According to DFT (LDA), kotulskite (PdTe) in P63/mmc (+1.5% biaxial strain in the (0001) plane) has a volume per atom of 20.7 A^3/atom. When unstrained PdTe (P63/mmc) is measured, the volume is 21.17 Å³/atom (diffraction).
According to DFT-PBEsol, W2Al3 in I4/mmm has a volume per atom of 15.2 A^3/atom.
At the DFT (LDA) level, In2SbP in P-4m2 shows a volume per atom of 28.9 A^3/atom.
At the PET-MAD-S 1.6 (machine-learned potential) level, zinc-blende CdS in F-43m (-1.5% biaxial strain in the (111) plane) shows a volume per atom of 25.0 A^3/atom. Experimentally, unstrained CdS (F-43m) has a volume of 24.81 Å³/atom (diffraction).
At the DFT-PBEsol level, In2GaN3 in P-3m1 shows a volume per atom of 11.5 A^3/atom.
According to DFT-PBEsol, CaC2-type BaO2 (at p = 7.5 GPa) has a volume per atom of 14.8 A^3/atom. In the lab, BaO2 (I4/mmm) at ambient pressure shows a volume of 16.52 Å³/atom (diffraction).
According to DFT-PBEsol, SiGe in P-3m1 (ε_[0001] = +3.6%, uniaxial) has a volume per atom of 21.8 A^3/atom.
According to DFT-PBEsol, Al4P3N in P-43m has a volume per atom of 17.4 A^3/atom.
At the PET-OMAD-S (machine-learned potential) level, Nb3W in Fm-3m shows a volume per atom of 17.0 A^3/atom.
At the DFT-PBEsol level, body-centered cubic Nb ((001)-plane biaxial strain: -1.5%) shows a volume per atom of 17.3 A^3/atom. When unstrained Nb (Im-3m) is measured, the volume is 18.07 Å³/atom (diffraction).
According to DFT-r2SCAN, antifluorite K2PtCl6 has a volume per atom of 26.0 A^3/atom. Experimentally, K2PtCl6 (Fm-3m) has a volume of 25.28 Å³/atom (120 K, diffraction).
At the PET-OMAD-S (machine-learned potential) level, fcc Li shows a volume per atom of 20.2 A^3/atom. As measured, Li (Fm-3m) has a volume of 21.35 Å³/atom (diffraction).
At the PET-MAD-S 1.6 (machine-learned potential) level, TiNbWAl5 in P4/mmm shows a volume per atom of 16.0 A^3/atom.
At the PET-OMAD-S (machine-learned potential) level, rhombohedral NaN3 ((0001)-plane biaxial strain: -1.6%) shows a volume per atom of 14.3 A^3/atom.
According to optB88-vdW, vacancy-ordered double perovskite Cs2PtI6 has a volume per atom of 42.2 A^3/atom. Measurements on it find a volume of 38.59 Å³/atom (diffraction).
According to AM05, NaInO2 in R-3m has a volume per atom of 12.6 A^3/atom.